crystal, symmetry, case, functional, mean atomic volume [Å^3/atom], experimental value
Ti2CrCN2, P-3m1, -1.5% biaxial strain in the (11-20) plane, PET-OMat-S (machine-learned potential), 9.3, -
PdSe, P42/m, -2% uniaxial strain along [100], MACE-MPA-0 (machine-learned potential), 20.8, "unstrained PdSe (P42/mbc): volume 19.50 Å³/atom (153 K, diffraction)"
cubic Al4CoNi3, Im-3m, -, SevenNet-0 (machine-learned potential), 11.9, -
cubic AuInPdSn, F-43m, -, r2SCAN+rVV10, 19.8, -
orthorhombic tridymite (SiO2), C2221, -0.75% uniaxial strain along [100], PBEsol+D3, 13.2, unstrained SiO2 (C2221): volume 15.08 Å³/atom (diffraction)
6H-CSi, -, initial structure: P63mc, MACE-MPA-0 (machine-learned potential), 10.6, "volume 10.36 Å³/atom (6-layer polytype, diffraction)"
gamma-Fe2SiO4, Fd-3m, -, GGA-PBEsol, 9.7, "volume 9.98 Å³/atom (293 K, diffraction)"
bct Sn, I4/mmm, -, GGA-PBEsol, 26.2, volume 29.51 Å³/atom (diffraction)
tetragonal SSeZn2, P-4m2, -, Stillinger-Weber (force field), 21.5, -
glaserite-type Cr2K3NaO8, -, -, PBE+U, 16.7, volume 15.97 Å³/atom (diffraction)
rhombohedral BaO3Ti, R3m, -1.5% [0001] uniaxial strain, r²SCAN, 12.9, unstrained BaO3Ti (R3m): volume 12.85 Å³/atom (diffraction)
trigonal Al3AsP2, P3m1, (0001) plane strained biaxially by -1.6%, GGA-PBEsol, 20.8, -
monoclinic GaIn5P6, Pm, -1.5% [010] uniaxial strain, PET-OMat-S+D3(BJ) (machine-learned potential), 24.4, -
rhombohedral AlO4ScZn, R3m, -, GGA-PBEsol, 10.7, -
Be, P63/mmc, -0.8% biaxial strain in the (0001) plane, PET-OMAD-S (machine-learned potential), 7.7, unstrained Be (P63/mmc): volume 8.11 Å³/atom (diffraction)
GaAlSb2, P-4m2, -, MACE-MPA-0 (machine-learned potential), 29.8, -